Simulation summary

At the PW6B95-D3(BJ)//ωB97X-D3(BJ) level, the gas-phase protolysis Nb(CH3)3Cl2 + HCl → Nb(CH3)2Cl3 + CH4 (remark: the same calculation in ωB97M-V missed its lab check on transition metals' reaction enthalpies) shows an enthalpy change of the reaction at 298 K of -157.2 kJ mol⁻¹.
At the PBEsol ΔSCF on r²SCAN+rVV10 geometries level, a C atom (in CH3Cl2HfO; bonded to 3 H and O) of the adsorbed product of the step O-HfCl3* + MeOH → O-HfCl2(OMe)* + HCl (earlier: HfCl4 binds at O-H and loses Cl as HCl) on (101)-oriented α-cristobalite SiO2 with a single-silanol surface concentration of 4.9 × 10¹⁴ cm⁻² (coverage 0.61 per nm²) (remark: not checked against measurements; the product may have lower forms) shows a C 1s CLS (reference: C bonded to 3 H and O in gas-phase MeOH) of -0.57 eV.
According to r²SCAN-D4//ωB97X-D3(BJ), the reaction BCl(PH3)(g) + e⁻ → BCl⁻(g) + PH3(g) (remark: not checked against measurements; a ground state's spin is unsure; the neutral has a lower form) has a reaction threshold energy from thermochemistry at 0 K of -0.10 eV.
At the B3LYP-D4/C-PCM level, the first transition state for Ge-Si bond cleavage by HF with H3O⁺ in the SiGe cluster model Ge(SiH3)(OH)2-SiH3 in water (3 further explicit waters, etchant at 1 mol/L, its parts already together, associative path; at this point: Ge-F forms and H transfer) shows an interatomic distance r(Ge-Si) for the bond to the departing group of 2.394 angstrom, a magnitude of the imaginary vibrational frequency of 138 cm⁻¹, a length of the forming Ge–F bond of 2.363 angstrom and an angle between the incoming and leaving groups at the reaction center of 81 °.
According to ωB97M-V/SMD//B3LYP-D4, the aqueous cleavage of the Si-N bond of Si(NHSiH3)2F-NHSiH3 (a cluster model of silicon nitride) by HF (3 further explicit waters, etchant at 1 mol/L, associative path) (remark: this method missed its lab check; in ωB97M-V/SMD it lies below a neighboring minimum, so is no barrier from that side) has a Gibbs free energy of the second transition state (H transfer) relative to the separated reactants at 25 °C of 28.0 kJ mol⁻¹.
According to ωB97M-V//ωB97X-D3(BJ), the exchange reaction Si(OCH3)4(g) + Si2H6(g) → SiH(OCH3)3(g) + CH3OSiH2SiH3(g) (remark: not checked against measurements) has an enthalpy change of the reaction at 298 K of 43.0 kJ mol⁻¹, a Gibbs free energy of reaction at 100 °C and 1 bar of 30.0 kJ mol⁻¹, a Gibbs free energy of reaction at 200 °C and 1 bar of 26.7 kJ mol⁻¹, a Gibbs free energy of reaction at 300 °C and 1 bar of 23.5 kJ mol⁻¹ and a Gibbs free energy of reaction at 400 °C and 1 bar of 20.2 kJ mol⁻¹.
At the HSE06 hybrid DFT level, O interstitial near the amorphous Al2O3/amorphous InGaZnO4 interface (2.3 Å into the amorphous InGaZnO4 from interface 1, bonded to 2 O at charge +2, bonded to 2 Ga + 1 Zn at charge -2) (remark: one site in one model; a metastable level; includes a wider rearrangement of the stack; this method missed its lab check; includes rebonding) shows a ΔQ = (Σ mi ΔR_i²)^½ between charge states +2 and +1 of 26.1 amu^½ Å.
According to rev-vdW-DF2, MoCl5 adsorbed on Mo(321) precovered with 10.8 O per nm² (1.11 nm² cell) (remark: this method missed its lab check on clean surfaces; the layer rearranges into a higher form than its reference, and a lower one may exist; an adsorbed state may be short-lived; it may split as it lands) has a surface binding energy of the adsorbate, Eb (negative if bound) of -3.20 eV and an adsorption energy difference from the bare surface (positive if weaker) of 3.83 eV.
In experiments on HgPt2Se3 (P-3m1), a = 7.348, c = 5.295 Å (powder X-ray diffraction). According to r2SCAN meta-GGA, jacutingaite (HgPt2Se3) has a unit cell dimension a of 7.433 angstrom and a unit-cell edge length c of 5.401 angstrom.
According to transition-state theory on r²SCAN+rVV10, the reaction SiH3CH3(g) → SiH2CH3* + H* (dissociative adsorption) at the two atoms of the upper terrace's last dimer (bare Si and bare Si) on bare Si(001)-(2×1) surface with rebonded SB steps (4.73 nm² cell) (remark: this method missed its lab check on barriers; the steps were kept buckled, though a level form with spins is lower in some methods) has a log10 of the reaction rate per free site in s⁻¹ from the gas at 1 Torr and 400 °C of 2.9, a log10 of the reaction rate per free site in s⁻¹ from the gas at 1 Torr and 600 °C of 2.7, a log10 of the reaction rate per free site in s⁻¹ from the gas at 1 Torr and 800 °C of 2.6 and a log10 of the reaction rate per free site in s⁻¹ from the gas at 1 Torr and 1000 °C of 2.6.
According to B3LYP-D4/C-PCM with no outer waters, aqueous [CuBr(H2O)4]⁺ (square pyramidal, doublet) has a Cu–Br bond length of 2.416 angstrom, a shortest Cu–OH2 bond length of 2.015 angstrom and a Cu–H2O bond length (max) of 2.258 angstrom.
According to LAK on r²SCAN geometries, an O atom (bonded to 3 In and 1 Zn; 3.51 Å from the defect) at interstitial H (charge +1; as a hydroxyl; nearest metals Zn at 2.2 Å, Zn at 2.3 Å, In at 2.7 Å, In at 2.7 Å and In at 2.8 Å) in amorphous In-Ga-Zn-O (In:Ga:Zn = 4:1:1) (remark: such values missed their lab check; a learned potential made the glass; includes a lasting rearrangement of the glass) has a nuclear quadrupole coupling constant C_Q of ¹⁷O of 2.56 MHz.
At the r2SCAN meta-GGA level, a H interstitial defect next to a N atom occupying a Se lattice site in 2H-tungsten diselenide (2H polytype, at the measured lattice, charge 0, C3v symmetry, atom: the defect's N, with 1 H and 3 W as neighbours) shows an on-site force constant along the stiffest axis (all other atoms fixed) of 58.3 eV/Å², a self-force constant along the middle principal axis with the rest of the lattice frozen of 17.0 eV/Å² and a smallest eigenvalue of the on-site force-constant matrix with all other atoms held fixed of 16.7 eV/Å².
According to ωB97M(2)//PBE0-D3(BJ), the gas-phase reaction GeMe3(NEt2) → GeMe3 + NEt2 (remark: not checked against measurements) has a BDE_298 of 318.9 kJ mol⁻¹.
According to HSE06 on r²SCAN+rVV10 geometries, the 180° polarization domain wall on the (100) plane of orthorhombic Hf0.75Ce0.25O2 (space group No. 29, Pca2_1) (with the tetragonal pattern kept and the polar layers shifted by half a cell, cations ordered with one Ce in each 12-atom cell) (remark: not checked against measurements; the cell's two walls may interact) has a domain wall formation energy per unit area of 233.2 mJ/m² and a barrier to translate the whole wall by one step with each O remaining in its original cation tetrahedron of 22.6 mJ/m².
According to r2SCAN meta-GGA, interfacial Ti in the Ir(111)/Si3N4(0001) coincidence interface (beta polymorph of Si3N4) (one solute atom per 1.60 nm², matched at 25:3 surface cells, rotated by 30°, Si3N4 strained by 3.2% and 3.2%) (remark: not checked against measurements; an idealized interface, with no sites tried inside the Si3N4) has a segregation energy at the most stable site, relative to a substitutional site in bulk Ir (negative = favorable segregation) of -0.70 eV.
At the r²SCAN-D4//ωB97X-D3(BJ) level, the gas-phase dissociation TiF4(SMe2) → TiF3(SMe2) + F (remark: not checked against measurements) shows a BDE at 0 K of 5.84 eV.
At the DD-PBE0 on r²SCAN+rVV10 geometries level, perovskite SrTiO3 with 1 Zr for Ti in 4 formula units ((001) film clamped to the lattice of SrVO3, space group P4) (remark: not checked against measurements; for one orientation of the dopants) shows a computed energy gap of 3.88 eV.
At the r²SCAN+rVV10 level, a surface Si atom (bonded to 4 Ni and Si, and to O of the adsorbate; level with the adsorbate-free surface's top heavy atom) beside intact adsorbed H2O on pristine (010) facet of Pnma NiSi (smallest lattice constant b) (coverage 0.89 per nm²) (remark: the thin slab distorts; the surface is metastable, as it has a lower form) shows a smallest bonded Si–Ni distance of 2.23 angstrom, a d_max(Si–Ni) of 2.41 angstrom, a bond distance R(Si–Si) of 2.44 angstrom and a silicon–oxygen bond distance to the adsorbate of 1.90 angstrom.
At the r²SCAN+rVV10 level, tricarbonyl(cycloheptatriene)molybdenum adsorbed on bare Ru(0001) surface (1.01 nm² cell) (remark: the adsorbed molecule has a nearly broken bond) shows a shortest distance from the molecule's Mo to the surface's Ru of 2.40 angstrom, a shortest distance from the molecule's C to the surface's Ru of 1.86 angstrom, an adsorption-induced elongation of the molecule's longest-stretched Mo-C bond of 68 % and a total Bader charge of the adsorbed molecule of -1.09 e.
According to PBE0-D3(BJ)//ωB97X-D3(BJ), the GaH⁺ + O + 2e⁻ channel in electron ionization of gaseous Ga(O)H (remark: not checked against measurements) has a reaction threshold energy from thermochemistry at 0 K of 12.56 eV.
According to ωB97X-D3(BJ), gaseous InBr⁻ (doublet, anion of: indium monobromide) has an In–Br interatomic distance of 2.694 angstrom.
According to ωB97X-D3(BJ), the association complex formed by SiHCl3 and AlI3 in the gas phase before they exchange ligands to yield SiHCl2I and AlClI2 (singlet) has a r_Si–Cl (bond cleaved in the reaction) of 2.10 angstrom, a MBO(Si–Cl) for the bond broken during the reaction of 0.97, a r_Al–I (bond cleaved in the reaction) of 2.46 angstrom, a MBO(Al–I) for the bond broken during the reaction of 1.18, a Si–I distance (bond formed in the reaction) of 3.85 angstrom and a MBO(Si–I) for the bond formed during the reaction of 0.04.
At the RPBE//rev-vdW-DF2 level, the surface reaction MoO(NH)Cl2(ads) → MoONCl2(ads) + H(ads) on the Mo/N-terminated (001) plane of β-Mo2N (remark: this method puts whole depositions too far uphill) shows a ΔEr (each adsorbed species calculated separately) of 0.13 eV.
According to binary-encounter-Bethe (BEB) theory on Hartree-Fock orbitals with an ωB97M-V threshold, gaseous C5Me5H (name: pentamethylcyclopentadiene) (remark: not checked against measurements) has an electron energy at the ionization cross section maximum of 74 eV.
At the PBE0-D3(BJ)/SMD//B3LYP-D4 level, the combined attack of HF and H3O⁺ on a Si(OSiH3)2(OH)-OH cluster representing SiO2 with Si–O bond rupture in aqueous medium (3 further explicit waters, etchant at 1 mol/L, its parts already together, an alternative to the lowest path found, associative path) (remark: this method missed its lab check) shows a largest free energy barrier at 25 °C measured from the reactants or any preceding minimum of 74.7 kJ mol⁻¹.
At the DFT (PBEsol) level, Ga-doped anatase TiO2 with 2 Ga substituting for Ti and 1 oxygen vacancy per 8 formula units (lowest arrangement found, stress-free, space group C2/m, the ideal anatase cell's axes a ≤ b) (remark: the same calculation in r2SCAN+rVV10 missed its lab check; the anatase cell is probably only metastable) shows a soft-mode wavenumber along a of 290 cm⁻¹, an ω_soft (E ∥ b) of 59 cm⁻¹, a polar soft-mode frequency ωSM along c of 302 cm⁻¹, an a-axis soft-mode contribution normalized to the a-axis ionic dielectric constant of 0.26, a soft-mode fraction of the ionic dielectric tensor component ε_ion,bb of 0.11 and a ratio of the soft-mode dielectric strength to the ionic permittivity along c of 0.23.
According to PBE0-D3(BJ), the gas-phase reaction Ta(NtBu)(NEtMe)3 + H2 → Ta(NtBu)H(NEtMe)2 + HNEtMe has a modulus of the imaginary harmonic frequency of the transition structure of 1076 cm⁻¹, a length of the cleaving H-H bond at the saddle point of 0.978 angstrom, a transition-state Ta-N bond length (bond being broken) of 2.135 angstrom, a length of the incipient N-H bond at the first-order saddle point of 1.382 angstrom and a length of the incipient Ta-H bond at the first-order saddle point of 2.058 angstrom.
According to scalar-relativistic CCSD(T), an isolated neutral Cu–Ba atom pair (lowest electronic state found, relative to the separate atoms) (remark: not checked against measurements; less sure, as one determinant describes the pair poorly) has an interaction energy ΔE_int at 1.2 Å of 64.72 eV, an interaction energy ΔE_int at 1.3 Å of 41.99 eV, an interaction energy ΔE_int at 1.4 Å of 27.35 eV, an interaction energy ΔE_int at 1.5 Å of 17.79 eV, an interaction energy ΔE_int at 1.6 Å of 11.54 eV and an interaction energy ΔE_int at 1.8 Å of 4.778 eV.
At the r²SCAN-D4//ωB97X-D3(BJ) level, the gas-phase dissociation dmap → (CH3)2NCH2CHO + CH3 (parent molecule: 1-dimethylamino-2-propoxyl radical) (remark: not checked against measurements) shows a BDE at 0 K of 0.63 eV.
At the DD-RSH-CAM level, a B atom occupying an As lattice site in AlAs (aluminum arsenide) (remark: a further charge may be stable) shows a q_max (stable charge states) of 0.00 e and a lowest stable charge state of -2 e.
At the transition-state theory on HSE06-D3(BJ)//r²SCAN+rVV10 level, the reaction [C4H8O]* + Ru(tmm)(CO)3 → [C4H8O]Ru(tmm)(CO)2* + CO (Ru(tmm)(CO)3 = tricarbonyl(trimethylenemethane)ruthenium) at a full inhibitor layer of butanal (bound by butanal → C4H8O*; 0.9 per nm²) on amorphous Si3N4 film surface with NH2 and NH site densities of 4.3 and 4.3 nm⁻², respectively (1.16 nm² cell, gas at 10 Pa) (remark: not checked against measurements; a spectator ligand has slipped on or left its metal; its edge-sharing tetrahedra may be unusually reactive; one patch of a glass that a learned potential made; the slab has a lower form; with estimated vibrations) shows a base-10 logarithm of the unimolecular rate constant from the adsorbed state in s⁻¹ at 250 °C of -15.2.